Simulation summary

wurtzite MgTe [P63mc], at 3 GPa / PET-MAD-S 1.6 (machine-learned potential) / volume: 31.3 Å³ per atom [observed: MgTe (P63mc) at ambient pressure: volume = 32.42 Å³/atom (diffraction)]
cubic Sr2SnPbO6 (strontium tin lead oxide) [Fm-3m] / r²SCAN / lattice constant a: 8.300 Å / density: 6.938 g/cm³ / mean distance to the nearest neighbour: 2.220 Å
In2SeS [R3m], +3.38% shear strain between [1-100] and [0001] / LDA / energy relative to the unstrained cell: 1.512 meV/atom / shear stress: 0.561 GPa
cubic ordered Ta0.5Nb0.5Co2 [F-43m], +1% uniaxial strain along [001] / GGA-PBE / density of states within about 0.2 eV of the Fermi level: 1.530 states/eV per atom / spin polarisation near the Fermi level: -11.73 % / largest spin moment on one atom: 0.261 μB / energy relative to the unstrained cell: 0.966 meV/atom / uniaxial stress, positive in tension: 2.541 GPa
inverse trirutile Fe2TeO6, spins ferromagnetic / GGA-PBE (remark: doubtful: it includes the strain energy of another functional's geometry) / formation energy: -1.10 eV per atom
tetragonal Ca3Ba2As2O2 [I4/mmm] / r²SCAN / hole mass (harmonic mean over directions): 0.903 m_e
ZrSnSe4 (zirconium tin selenide), sheet, +3% biaxial strain in its plane / HSE06 / calculated band gap: 0.24 eV
perite (BiPbO2Cl), -3% biaxial strain in the (100) plane, other dimensions held / PET-OMat-S+D3(BJ) (machine-learned potential) / energy relative to the unstrained cell: 15.28 meV/atom / mean in-plane stress, positive in tension: -4.524 GPa
CsPtFeF5 [Imma] / r²SCAN / largest spin moment on one atom: 3.720 μB
monoclinic Mn2Co3NiO6 (manganese cobalt nickel oxide) [C2/m] / PBE+U / formation energy: -1.32 eV per atom
tetragonal Co-Zr-V compound Co2ZrV2 [I4/mmm] / PET-OMat-S (machine-learned potential) (remark: without LO-TO splitting) / highest zone-center phonon frequency: 289 cm⁻¹
tetragonal ordered Hf0.2Zr0.8Se2 [I4/m] / GGA-PBE / formation energy: -1.04 eV per atom
MgCdZn2O4 [Amm2], +2.4% biaxial strain in the (001) plane, other dimensions held / MACE-MPA-0+D3(BJ) (machine-learned potential) / energy relative to the unstrained cell: 11.09 meV/atom / mean in-plane stress, positive in tension: 5.156 GPa
cubic ordered Hf0.5Zr0.5Mo2 [F-43m], at 10 GPa / GGA-PBEsol (remark: without LO-TO splitting) / highest zone-center phonon frequency: 369 cm⁻¹
Co2PtPd2Si5 [P4mm] / GGA-PBE (remark: doubtful: it includes the strain energy of another functional's geometry) / formation energy: -0.25 eV per atom
tetragonal NaLiSe (sodium lithium selenide) [P4/nmm] / GGA-PBEsol / calculated band gap: 2.44 eV